{"compound": "half-Heusler NbIrGe", "method": "AK13", "m_e* [m_e]": 0.25}
{"compound": "monoclinic TiNbSe₄", "space_group": "No. 10", "method": "r2SCAN+D3(BJ)", "cell parameter a [Å]": 6.082, "length of lattice vector b [Å]": 3.504, "lattice constant c [Å]": 6.145, "theoretical density [g/cc]": 5.790, "mean nearest-neighbour (NN) spacing [Å]": 2.560, "β (conventional cell) [deg]": 90.03}
{"compound": "Ca2CdTeO6", "space_group": "R3", "method": "r2SCAN+D3(BJ)", "mean clamped-ion dielectric constant": 3.770, "orientationally averaged refractive index in the long-wavelength limit": 1.942, "signed birefringence (n_ε − n_ω)": -0.023}
{"compound": "Rb2O", "space_group": "P-3m1", "method": "WC", "remark": "doubtful: it includes the strain energy of another functional's geometry", "ΔH_f [eV per atom]": -1.0, "experimental value": "Rb2O (Fm-3m): formation enthalpy = -339 kJ/mol (298 K, Kubaschewski thermochemical tables)"}